Simulation summary

crystal  space group  case  method  remark  highest phonon wavenumber at q = 0 (without LO–TO splitting) [cm^-1]  measured
CaMg7Sn4  P-43m  -  DFT (PBE)  without LO-TO splitting  264  -
cubic SrTiO3  Pm-3m  +1.6% uniaxial strain along [111]  PBE+U  without LO-TO splitting  532  unstrained SrTiO3 (cubic perovskite, Pm-3m): highest zone-centre phonon 544 cm⁻¹ (single crystal, 300 K, infrared ellipsometry)
2H-CuInO2  P63/mmc  -  r2SCAN meta-GGA  without LO-TO splitting  724  CuInO2 (3-layer polytype, R-3m): highest zone-centre phonon 678 cm⁻¹ (powder, Raman)
InLiO  P4/mmm  -0.8% equibiaxial strain in (110)  PET-MAD-S 1.6 (machine-learned potential)  without LO-TO splitting  364  -
GaNbC2  P63mc  -  PET-OMat-S (machine-learned potential)  without LO-TO splitting  762  -
AgSbO2  P4mm  -  SevenNet-l3i5+D3(BJ) (machine-learned potential)  without LO-TO splitting  531  -
Li6S2HBr  C2  -  PET-OMat-S+D3(BJ) (machine-learned potential)  without LO-TO splitting  1184  -
Na2TaNbO6  R3  -1.5% equibiaxial strain in (0001)  DFT (PBE)  without LO-TO splitting  780  -